formula; symmetry; system; method; remark; result; expt.
rock-salt ZnO; Fm-3m; started as rocksalt; rigid-ion Morse (force field); -; energy relative to the P42/mmc structure -397.0 meV/atom; -
NbO2; I41/a; uniaxial strain ∥ [001]: -0.8%; r²SCAN; -; "lattice constant a 9.712 Å; lattice constant c 5.944 Å; density 5.919 g/cm³; mean distance to the nearest neighbour 1.953 Å; shortest distance from O to its first shell of neighbours 1.926 Å; longest distance from O to its first shell of neighbours 2.172 Å"; unstrained NbO2 (tetragonal, I41/a): density 5.9 g/cm³ (theoretical density)
BaSrRu2O6; Fm-3m; under 7.5 GPa; GGA-PBE; -; net magnetic moment 0.33 μB/atom; -
ScYO3; P3m1; -; HSEsol; -; calculated band gap 5.40 eV; ScYO3 (phase not stated): band gap 5.8 eV (film, co-sputtered on Ge)
SrS; Fm-3m; with the lattice vectors of CaS; GW (G0W0@PBE); -; calculated smallest direct gap 3.815 eV; unstrained SrS (NaCl type, Fm-3m): smallest direct gap 4.83 eV (single crystal, 2 K, direct gap at X point)
B2 AuMg; -; uniaxial strain ∥ [001]: +3.6%, transverse dimensions constant; GGA-PBEsol; -; "density of states within about 0.2 eV of the Fermi level 0.294 states/eV per atom; mean Fermi velocity 13.25 10⁵ m/s"; -
YTaO4; P21; -; GLLB-SC; -; mean electron effective mass 1.76 m_e; -
Ba2ZrTiO6; P4/mmm; ε_biax = -1% in the (001) plane; SevenNet-0 (machine-learned potential); -; volume 14.1 Å³/atom; -
Re2SSe2Te; P3m1; -; PBE+D3(BJ); -; net magnetic moment 0.05 μB/atom; -
MoCoAl10; R-3; uniaxial strain ∥ [1-100]: -0.5%; MACE-MPA-0 (machine-learned potential); -; "energy relative to the unstrained cell 0.148 meV/atom; uniaxial stress, positive in tension -0.649 GPa"; -
TiAl; P-6m2; -3% biaxial strain in the (0001) plane, other dimensions held; GGA-PBE; -; calculated band gap 0.00 eV; unstrained TiAl (phase not stated): band gap 0 eV (metallic, no gap)
GeSi4; R3m; uniaxial strain ∥ [11-20]: -2.25%, transverse dimensions constant; GGA-PBEsol; -; "energy relative to the unstrained cell 5.917 meV/atom; uniaxial stress, positive in tension -4.156 GPa"; -
LiScF4; R-3m; under 6 GPa; GGA-PBE; -; "lattice constant a 3.658 Å; lattice constant c 16.44 Å; density 3.345 g/cm³; mean distance to the nearest neighbour 2.079 Å; shortest distance from Li to its first shell of neighbours 2.202 Å; longest distance from Li to its first shell of neighbours 2.247 Å"; -
Sc3InGa2N6; P3m1; ε_biax = -1.2% in the (0001) plane; r²SCAN; -; strain normal to the (0001) plane 0.542 %; -
Ba4NiNbO8; Cmmm; -; r²SCAN; -; largest spin moment on one atom 1.090 μB; -
WMo3Se3Te5; P3m1; +3.38% shear deformation between [1-100] and [0001]; rev-vdW-DF2; -; mean electron effective mass 0.46 m_e; -
InAl2P3; Cmc21; -; HSE06@PBE; -; calculated band gap 2.52 eV; -
MnPS3; C2/m; -; r²SCAN; not the ground state; net magnetic moment 1.00 μB/atom; -
HfZrTi2N4; Pmmm; ε_biax = +0.8% in the (010) plane; GGA-PBE; -; "longest distance from N to its first shell of neighbours 2.265 Å; strain normal to the (010) plane -0.300 %"; -
MnFeCo2Ni4; Pmm2; -; MEAM (force field); without LO-TO splitting; highest zone-center phonon frequency 295 cm-1; -
ZrPCl; P3m1; ε_biax = -1.6% in the (0001) plane; HSE06@PBE; -; calculated band gap 2.40 eV; -
NiAs-type MoN; -; ε_biax = +1.5% in the (11-20) plane; WC; -; calculated band gap 0.00 eV; unstrained MoN (phase not stated): band gap 0 eV (a metal, no gap)
Ge3C; P3m1; -; GGA-PBE; without LO-TO splitting; highest zone-center phonon frequency 712 cm-1; -
Hf2Ta3WC6; C2; uniaxial strain ∥ [100]: +1%; GGA-PBE; -; "lattice constant a 5.580 Å; lattice constant b 9.558 Å; lattice constant c 5.508 Å; density 13.87 g/cm³; mean distance to the nearest neighbour 2.235 Å; shortest distance from C to its first shell of neighbours 2.219 Å"; -
CsGaTe2; C2/c; ε_biax = -1% in the (010) plane; GGA-PBEsol; doubtful; hole mass (harmonic mean over directions) 0.730 m_e; -
MgZn5O6; Cm; uniaxial strain ∥ [001]: +3.6%; MACE-MPA-0 (machine-learned potential); -; "energy relative to the unstrained cell 5.110 meV/atom; uniaxial stress, positive in tension 3.778 GPa"; -
BaTiO3; Amm2; +1.2% biaxial strain in the (001) plane; PET-MAD-S 1.6 (machine-learned potential); -; volume 13.3 Å³/atom; unstrained BaTiO3 (Amm2): volume 12.87 Å³/atom (diffraction)
anatase-type SnO2; -; uniaxial strain ∥ [001]: +3%, transverse dimensions constant; PBE+D3; -; calculated band gap 1.24 eV; SnO2 (phase not stated): band gap 3.5 eV (approximate value, undoped n-type)
Pb3SnSeTe3; P4/mmm; uniaxial strain ∥ [110]: +1%; LDA; -; volume 30.7 Å³/atom; -
KAl2TaO6; P4mm; -; GGA-PBE; doubtful: the gap is so narrow that the bands may be inverted; mean electron effective mass 0.38 m_e; -
Fe3Cu4In; Pmmm; with the lattice vectors of Fe3Rh4In; GGA-PBEsol; -; "mean distance to the nearest neighbour 2.534 Å; mean distance from the Cu site to its first shell of neighbours 2.758 Å"; -
Hg2STe; Cm; with the lattice vectors of Cd2STe; GGA-PBEsol; -; calculated band gap 0.00 eV; -